{"formula": "AlGaYN₃", "sg": "P2₁", "xc": "SevenNet-0 (machine-learned potential)", "remark": "without LO-TO splitting", "highest optical phonon frequency at Γ [1/cm]": 688}
{"formula": "(101̄0)-oriented L11 CuPt surface", "case": "6.3 Å film", "xc": "WC", "density of states within about 0.2 eV of the Fermi energy [states/eV per atom]": 0.847}
{"formula": "HfZrO3S", "sg": "Pmm2", "xc": "HSE06", "calculated maximum bandgap in the neighbourhood of the Fermi energy [eV]": 3.164, "calculated energy of the lowest unoccupied state relative to the highest occupied state [eV]": 3.164}
{"formula": "(110)-oriented Cs₂SiF₆ surface", "sg": "Fm3̄m", "case": "6.3 Å film", "xc": "HSE06@PBE", "electron affinity χ [eV]": 1.07}
{"formula": "H₄MnO₂Cl₂", "sg": "C2/m", "xc": "LDA", "net magnetization [μ_B/atom]": 0.56}
{"formula": "(101̄0)-oriented NiAs-type MoN surface", "case": "5.0 Å film", "xc": "PBE", "density of states within about 0.4 eV of the Fermi energy [states/eV per atom]": 0.563}
{"formula": "PtS2", "sg": "P-3m1", "case": "sheet, 4 layers", "xc": "optB88-vdW", "calculated lowest direct bandgap [eV]": 1.006}
{"formula": "(110)-oriented ZnMgO₂ surface", "sg": "P4/mmm", "case": "8.6 Å film", "xc": "PBE+D3", "calculated band gap Eg [eV]": 1.18, "experiment": "ZnMgO2 (alloy, P63mc): band gap = 4.5 eV (film)"}